We ran DFT (LDA) on InGa3As3N [Pm] and found that its computed band-gap energy is 0.0 eV.
When LaYCu2Si2 [P-3m1] is calculated with optB86b-vdW, the computed band-gap energy is 0.0 eV.
When Sc3AlN4 [I4/mmm] is calculated with HSEsol, the computed band-gap energy is 1.3 eV.
In the lab, PbTe (Fm-3m) shows a band gap of 0.31 eV (direct). We ran DSH on altaite (PbTe) and found that its computed band-gap energy is 1.0 eV.
We ran hybrid DFT (HSE06) on Sr3NbSn2O9 [P-3m1] (remark: doubtful: a missing or small moment may come from starting with too little spin, or none) and found that its computed band-gap energy is 0.0 eV.
We ran HSE12s+SOC on InSc2Zr [P4/mmm] and found that its computed band-gap energy is 0.0 eV.
When BaSr2W2O9 [R3m] is calculated with hybrid DFT (HSE06), the computed band-gap energy is 4.0 eV.
When Zr2AgAl [I4/mmm] (in the unit cell of Zr2ZnAl) is calculated with DFT-PBEsol, the computed band-gap energy is 0.0 eV.
We ran HSEsol+SOC on Zr4CdGa [I422] (+2% strain along the [110] axis, no transverse cell relaxation) and found that its computed band-gap energy is 0.0 eV.
When Al6WO12 [R-3] is calculated with hybrid DFT (HSE06), the computed band-gap energy is 4.2 eV.
Measurements on unstrained ZnTe (F-43m) find a band gap of 2.26 eV. When zinc-blende ZnTe (+3% [001]/[110] shear strain) is calculated with DD-r²SCANH, the computed band-gap energy is 2.4 eV.
Experiment gives MgCl2 (R-3m) a band gap of 7.5 eV (estimated from Cl K X-ray emission and absorption spectra). When MgCl2 [I-42d] is calculated with HISS, the computed band-gap energy is 7.5 eV.